DFT results

We ran rev-vdW-DF2 on a neutral W-on-Mo antisite (site 1 of 3) in WMo3S8 in Pmm2 (24-atom cell, from the pure elements) and found that its formation energy is 0.2 eV.

When a sheet of WSSe in Cm (1 layer) is calculated with DFT (LDA) (remark: doubtful: it includes the strain energy of another functional's geometry), the formation energy is -0.8 eV per atom.

We ran DFT-PBEsol on a K1 Mg1 Sb1(10-10) slab in P6_3mc (8.3-Å-thick slab) and found that its ionization energy is 2.6 eV.

When a Mo1 N2 Nb1(11-20) slab in P-6m2 (5.9-Å-thick slab) is calculated with DFT-PBE, the mean distance to the nearest neighbour is 2.076 Å, the distance between the film's outermost nuclei is 4.392 Å and the shortest distance between two atoms is 2.029 Å.

We ran PBE+D3 on Br4 Cl2 Cs2 Ge1 Sn1 in Pmmm (remark: doubtful: the cell and its end members may not have kept one structure) and found that its energy of mixing from Cs2SnGeBr6 and Cs2SnGeCl6 in the P4/mmm structure is 10.08 meV/atom.

We ran DFT (LDA) on Br substituting for S in orthorhombic PdS2 in Pbca (1 in 16) (remark: doubtful: it includes the strain energy of another functional's geometry) and found that its substitution energy is 0.7 eV.

When a neutral Sb vacancy (V_Sb) (site 1 of 3) in Bi1 Sb3 Se3 Te3 in Cm (vs. pure elements, 30 atoms/cell) is calculated with PET-OMat-S+D3(BJ) (machine-learned potential), the formation energy is 1.8 eV.

We ran PET-MAD-S 1.6 (machine-learned potential) on a neutral interstitial C atom (C_i) in Ca1 In1 in I4/mmm (32-atom supercell, In-rich conditions) and found that its formation energy is 1.6 eV.

We ran DFT (LDA) on the (100) surface of GaAl in Aem2 (13.7 Å film) (remark: doubtful) and found that its density of states within about 0.2 eV of the Fermi level is 0.232 states/eV per atom.

We ran DFT-PBE on a (100)-oriented slab of N2 Sc1 Y1 (~8 Å thick ({110} of the parent cubic lattice), outermost Y replaced by In) and found that its density of states within about 0.2 eV of the Fermi level is 0.209 states/eV per atom.

Experiment gives YN (Fm-3m) a volume of 14.50 Å³/atom (diffraction). When rocksalt yttrium nitride is calculated with DFT-PBE, the volume is 15 Å³ per atom.

We ran PET-OMat-S (machine-learned potential) on a Co4 Cu1(001) slab in Immm (6.1-Å-thick slab) and found that its surface energy is 2.5 J/m².

We ran WC on the (0001) surface of Na3As-type Rb3As in P63/mmc (10.9 Å film) (remark: doubtful: it includes the strain energy of another functional's geometry) and found that its surface energy is 0.3 J/m².

When an Al2 Cu1 Ru1(110) slab in P4/mmm (8.6-Å-thick slab) is calculated with DFT-PBEsol, the work function is 4.8 eV.

We ran DFT-PBEsol on a neutral La vacancy in LaPd5 in P6/mmm (36-atom cell) and found that its mean outward shift of the defect site's first shell of neighbours is -0.020 Å and its largest shift of a host atom is 0.113 Å.

We ran WC on a (001)-oriented slab of Al1 Au1 (~12 Å thick, outermost Al replaced by Sn) and found that its density of states within about 0.2 eV of the Fermi level is 0.374 states/eV per atom.